Simulation summary

[r2SCAN+D3(BJ)] triclinic C₂₆H₁₀N₄S₄ (No. 2): calculated bandgap energy = 0.54 eV
[DFT-HSE06] tetragonal Pd₂PtCo (No. 119), on the lattice of CoPtNi2: net magnetization = 0.73 μB/atom
[DFT-r2SCAN] orthorhombic Au₂Ba (No. 74), on the lattice of BaHg2: bulk modulus K = 25 GPa
[DFT-r2SCAN] CoNiAl2 (Pmma): electronic DOS in a window of about ±0.2 eV centered on the Fermi energy = 0.540 states/eV per atom
[r2SCAN+D3(BJ)] trigonal SnTaHfTe₆ (No. 156), -3% uniaxial strain along [1-100]: lattice parameter along the a axis = 3.852 angstrom, c = 20.45 angstrom, density = 7.708 g/cm3, mean NN distance = 2.851 angstrom, min. Te–1NN distance = 2.812 angstrom, longest Te bond length in the first coordination shell = 2.902 angstrom
[DFT-PBEsol] monoclinic Mg₆S₃SeTe₂ (No. 8): conduction-band effective mass = 0.23 m₀
[r2SCAN+D3(BJ)-ATM] orthorhombic CuPtWNb (No. 25), at 8 GPa: atomic volume = 14.5 A^3/atom
[DFT-r2SCAN] orthorhombic AlCu (No. 63): atomic volume = 13.3 A^3/atom; vs observed: AlCu (C2/m): volume 14.03 Å³/atom (diffraction)